Experimentally, Nb3Se5Cl7 (P21/m) has a band gap of 1.49 eV (monoclinic, 300 K). At the PBE0 level, Nb3Se5Cl7 in P21/m (on the r2SCAN+rVV10 structure) (remark: it relaxed far from the starting structure) shows a calculated minimum vertical gap between the valence and conduction bands of 2.76 eV.
According to r2SCAN, corrected for spin-orbit coupling, Cs2Hg3I8 in Cm has a formation energy from the elements of -0.8 eV per atom.
Experimentally, Sb2Te3 (R-3m) has a Debye temperature of 160 K (approximate value). At the r2SCANh level, rhombohedral Sb2Te3 in R-3m shows a Debye temperature θD of 148 K.
Measurements on LiBO2 (P21/c) find an optical gap of 7.56 eV (vacuum-UV transmission cutoff). According to PBEsol, LiBO2 in P21/c has a calculated minimum vertical gap between the valence and conduction bands of 5.40 eV.